DFT results

Al<sub>2</sub>InN<sub>3</sub> [I-4m2] (uniaxial strain ε = -3% along [110]) was studied in r2SCAN, where its ⟨ε<sub>⊥</sub>⟩ equals 1.121 %.
SSeZr [P2<sub>1</sub>/m] was studied in r2SCAN+D3(BJ), where its lowest zone-centre optic mode frequency (negative when imaginary) equals 67.90 cm⁻¹.
Within r2SCAN, Cr6O [P-31m] is found to have an a of 4.544 Å, a c of 4.203 Å, a volumetric mass density of 7.245 g/cc and a mean nearest-neighbour distance of 1.929 Å.
Within r2SCAN, AlBaCuSi<sub>2</sub> [I-4m2] (uniaxial strain ε = -0.8% along [001]) is found to have a lowest zone-centre optic mode frequency (negative when imaginary) of 38.73 cm⁻¹.
Ag<sub>2</sub>PbSe<sub>2</sub> [P-3m1] was studied in r2SCAN, where its formation energy equals -0.33 eV atom⁻¹.
CdCu<sub>2</sub>S<sub>4</sub>Si [I-42m] was studied in SCAN, where its calculated band gap equals 1.32 eV. As measured, CdCu2S4Si (orthorhombic, Pmn21) has a band gap of 2.45 eV.
Within WC, C<sub>3</sub>GeSi<sub>4</sub> [P-43m] (at a pressure of 16 GPa) is found to have a N(E) within ~0.2 eV of E<sub>F</sub> of 0.168 states/eV per atom.
As<sub>2</sub>GaIn<sub>4</sub>N<sub>3</sub> [R3m] was studied in HSE06, where its formation energy equals 0.18 eV atom⁻¹.
Lu2Ga2SiGe3O14 [C2/m] was studied in r2SCAN+D3(BJ), where its average volume per atom equals 9.8 Å3/atom.
Zn2LaS3 [P-3m1] was studied in PBEsol, where its average volume per atom equals 18.7 Å3/atom.
Within PBEsol, BaINSr [P-3m1] (remark: doubtful) is found to have an average electronic part of the relative permittivity of 6.040 and a long-wavelength refractive index n<sub>∞</sub> averaged over polarisation directions of 2.458.
CuHfIr [Cmcm] (under biaxial strain of +0.8% in the (010) plane) was studied in r2SCAN, where its largest Ir–ligand distance in the first coordination shell equals 3.116 Å and its strain perpendicular to the (010) plane equals -0.911 %.
Au<sub>5</sub>SrZn [I-4m2] was studied in HSE12s+SOC (remark: doubtful), where its N(E) within ~0.2 eV of E<sub>F</sub> equals 0.359 states/eV per atom.
O<sub>2</sub>S [P2<sub>1</sub>] (at a pressure of 1.5 GPa) was studied in HSE06+D3 (remark: without LO-TO splitting), where its highest-frequency Γ mode without LO–TO splitting equals 1346 cm⁻¹. As measured, O2S (Aea2) at ambient pressure has a highest zone-centre phonon of 1322 cm⁻¹ (infrared absorption).
Ca2SnO4 [Pbam] (+3% biaxial strain in the (001) plane) was studied in AM05, where its lowest zone-centre optic mode frequency (negative when imaginary) equals 98.63 cm⁻¹.
Within r2SCAN, BaO<sub>4</sub>Pb<sub>3</sub> [I4mm] (uniaxial ε_[100] = +1.5%, ε<sub>⊥</sub> = 0) (remark: without LO-TO splitting) is found to have a highest-frequency Γ mode without LO–TO splitting of 463 cm⁻¹.
Within LDA, Rh<sub>3</sub>TiY<sub>2</sub> [P4/mmm] is found to have an average volume per atom of 17.2 Å3/atom.
Within LDA, PdScZn [Cmcm] is found to have a formation energy of -0.73 eV atom⁻¹.
NbNi2Mg [P4/mmm] was studied in PBEsol (remark: without LO-TO splitting), where its highest-frequency Γ mode without LO–TO splitting equals 280 cm⁻¹.
VPt2Ni2 [C2/m] was studied in PBEsol+DMFT, where its largest long-lived d-shell local moment in the paramagnetic state equals 0.268 Bohr magnetons, its maximum short-time (τ = 0) d-shell moment equals 1.904 Bohr magnetons and its quasiparticle mass enhancement 1/Z equals 1.498.
Within r2SCAN, ordered K<sub>0.5</sub>Na<sub>0.5</sub>BaBr<sub>3</sub> [R3] (+1.5% biaxial (0001) strain at constant perpendicular cell length) is found to have a lowest zone-centre optic mode frequency (negative when imaginary) of 42.61 cm⁻¹, an average electronic part of the relative permittivity of 2.623, a long-wavelength refractive index n<sub>∞</sub> averaged over polarisation directions of 1.620 and a n<sub>e</sub> − n<sub>o</sub> of -0.010.
K2ThCu2S4 [C2/m] (+1% biaxial strain in the (100) plane) was studied in r2SCAN, where its calculated band gap equals 1.38 eV. Experimentally, unstrained K2ThCu2S4 (C2/m) has an optical gap of 2.17 eV (at an unstated temperature, by optical spectroscopy).
As<sub>2</sub>PSc<sub>6</sub>Se<sub>3</sub> [C2/m] (uniaxial strain ε = -1.2% along [100]) was studied in PET-OMat-S (machine-learned potential), where its lowest zone-centre optic mode frequency (negative when imaginary) equals 89.87 cm⁻¹.
ordered PbSn<sub>2</sub>Se<sub>2.5</sub>Te<sub>0.5</sub> [P3m1] was studied in AK13, where its hole effective mass (harmonic mean over directions) equals 0.125 m_e.
ordered Zr<sub>0.5</sub>Hf<sub>0.5</sub>Zn<sub>2</sub> [F-43m] was studied in r2SCAN, where its calculated band gap equals 0.00 eV.
ordered SrRu<sub>2</sub>GeAs<sub>0.5</sub>P<sub>0.5</sub> [Amm2] (+2% biaxial (100) strain at constant perpendicular cell length) was studied in r2SCAN (remark: doubtful), where its N(E) within ~0.2 eV of E<sub>F</sub> equals 0.432 states/eV per atom.
Cl<sub>4</sub>Se<sub>3</sub>TeZr<sub>2</sub> [Cm] was studied in r2SCAN (remark: doubtful: it includes the strain energy of another functional's geometry), where its ZrSe<sub>2</sub>Cl<sub>2</sub>–ZrTe<sub>2</sub>Cl<sub>2</sub> mixing energy (C2/m endmembers as reference) equals -10.24 meV/atom.
Ag<sub>2</sub>BiCl<sub>6</sub>Na [R3] was studied in PET-OMat-S (machine-learned potential), where its B<sub>0</sub> equals 25 GPa.
Ga<sub>2</sub>InN<sub>3</sub> [P3m1] (under biaxial strain of +1.2% in the (0001) plane) was studied in r2SCAN, where its strain perpendicular to the (0001) plane equals -0.601 %.
Within r2SCAN, AuPdTi<sub>2</sub> [Fm-3m] is found to have an average volume per atom of 16.4 Å3/atom.
Within PBEsol, KLaTe<sub>2</sub> [R-3m] is found to have a formation energy of -1.45 eV atom⁻¹.
Zr2InAl [P4/mmm] (-0.5% biaxial strain in the (100) plane) was studied in r2SCAN, where its average volume per atom equals 20.4 Å3/atom.